DFT results

[DFT (PBEsol)] ScAlO3 (R-3c), under an applied pressure of 20 GPa: lattice constant a = 5.008 Å, lattice constant c = 11.95 Å, density = 4.606 g/cm³, mean distance to the nearest neighbour = 1.861 Å, shortest distance from Sc to its first shell of neighbours = 1.995 Å, longest distance from Sc to its first shell of neighbours = 1.995 Å; vs observed: ScAlO3 (perovskite, Pnma) at ambient pressure: density = 4.28 g/cm³
[DFT (PBEsol)] MgZn3S4 (P3m1), -2.4% uniaxial strain parallel to [0001]: lattice constant a = 3.859 Å, lattice constant c = 12.30 Å, density = 3.651 g/cm³, mean distance to the nearest neighbour = 2.321 Å, shortest distance from Mg to its first shell of neighbours = 2.380 Å, longest distance from Mg to its first shell of neighbours = 2.425 Å
[DFT (PBE)] monoclinic ZrO2 (P21/c), +0.75% biaxial strain in the (001) plane: energy relative to the unstrained cell = 1.423 meV/atom, mean in-plane stress, positive in tension = 2.690 GPa
[DFT (PBEsol)] antifluorite Be2C, -1.5% uniaxial strain parallel to [111]: hole mass (harmonic mean over directions) = 0.296 m_e, energy relative to the unstrained cell = 2.332 meV/atom, uniaxial stress, positive in tension = -7.524 GPa
[DFT (PBEsol)] TaZrSi2O8 (Amm2), under an applied pressure of 1.5 GPa (remark: doubtful): density of states within about 0.4 eV of the Fermi level = 0.286 states/eV per atom
[r2SCAN meta-GGA] Cd4SSe2Te (P3m1): formation energy = -0.69 eV/atom
[WC] Hf3ZrO8 (P2/m), under an applied pressure of 3 GPa: mean electron effective mass = 0.88 m_e
[PW91] rhombohedral Sb (R-3m): volume = 31.9 Å³/atom; vs observed: volume = 30.21 Å³/atom (299 K, diffraction)
[SevenNet-0 (machine-learned potential)] Sn2Ge3C7 (P3m1) (remark: doubtful: it relaxed to a cell whose proportions differ from the given one's by over 8%): volume = 12.5 Å³/atom
[DFT (PBE)] YScIn2N4 (Pmm2), +1.6% [100] uniaxial strain, lateral dimensions fixed: hole mass (harmonic mean over directions) = 0.722 m_e, energy relative to the unstrained cell = 3.167 meV/atom, uniaxial stress, positive in tension = 5.077 GPa
[SevenNet-0 (machine-learned potential)] L10 FePt (P4/mmm), +1% biaxial strain in the (001) plane, other dimensions held (remark: without LO-TO splitting): highest zone-center phonon frequency = 135 cm-1
[PBE+D3(BJ)] HfSnS4 (C2/m) (remark: doubtful): density of states within about 0.2 eV of the Fermi level = 0.070 states/eV per atom
[r2SCAN meta-GGA] monoclinic LiYO2, -2.4% uniaxial strain parallel to [010]: computed band gap = 4.83 eV
[PET-OMat-S (machine-learned potential)] SrRuO3 (I4/mcm), +3% uniaxial strain along [001]: energy relative to the unstrained cell = 5.774 meV/atom, uniaxial stress, positive in tension = 4.769 GPa
[DFT (PBE)] MnPtAgPb (F-43m): net magnetic moment = 1.06 μB/atom
[DFT (PBEsol)] ZrCo6Ge6 (P6/mmm), +3% (0001) biaxial strain: density of states within about 0.4 eV of the Fermi level = 0.788 states/eV per atom
[MACE-MPA-0 (machine-learned potential)] Pb4AlRuTa2O12 (I4/mmm): elastic constant C44 = 68.97 GPa
[DFT-LDA] Ba2CaPb3O9 (P-3m1) (remark: doubtful: it includes the strain energy of another functional's geometry): formation energy = -1.98 eV/atom
[r2SCAN meta-GGA] CdSiN2 (P-6m2): density of states within about 0.2 eV of the Fermi level = 0.390 states/eV per atom, mean Fermi velocity = 3.976 10⁵ m/s
[DFT-LDA] α-Sn (remark: without LO-TO splitting): highest zone-center phonon frequency = 189 cm-1; vs observed: Sn (alpha-Sn, diamond structure, Fd-3m): highest zone-centre phonon = 197 cm⁻¹ (film, Raman spectroscopy)
[PET-MAD-S 1.6 (machine-learned potential)] WP2 (Cmc2_1), -1% uniaxial strain parallel to [010]: volume = 14.7 Å³/atom; vs observed: unstrained WP2 (Cmc21): volume = 14.64 Å³/atom (diffraction)
[HSE03] CdHgZnTe3 (Cc) (remark: doubtful: it includes the strain energy of another functional's geometry): energy relative to the Cm order with 71% unlike pairs = -0.119 meV/atom
[PET-OMat-S (machine-learned potential)] TiCo6Pb3Si3 (P3m1): bulk modulus = 142 GPa
[DFT (PBEsol)] Nd2V2O7 (Fd-3m), (001)-plane biaxial strain: +3%, cell clamped out of plane: mean distance to the nearest neighbour = 2.038 Å, shortest distance from Nd to its first shell of neighbours = 2.232 Å, longest distance from Nd to its first shell of neighbours = 2.232 Å